Calculated properties

crystal  symmetry  functional  computed band gap [eV]  observed
MgMnSe2  P-4m2  r2SCAN+rVV10  2.84  -
FeScF6  R-3  r2SCAN+U  4.24  -
LiMg2RuH7  P63/mmc  DFT-r2SCAN  3.53  -
NaMnF4  P21/c  r2SCAN+U  2.15  -
K2Sn2S5  C2/c  r2SCAN+rVV10  1.88  band gap = 2.36 eV (monoclinic)
defect chalcopyrite mercury gallium selenide  I-4  r2SCAN+rVV10  1.41  band gap = 1.95 eV
nickel pyrovanadate  C2/m  r2SCAN+U  2.28  -
double perovskite LiLa2SbO6  -  DFT-r2SCAN  4.93  -
bromosodalite (Na4Al3Si3O12Br)  -  DFT-r2SCAN  5.30  -
spinel Y2MgTe4  -  r2SCAN+rVV10  1.01  -
Na2Cu2Si4O11·2H2O  P-1  DFT-r2SCAN  2.01  -
ZnInPS  R3m  DFT-r2SCAN  1.24  -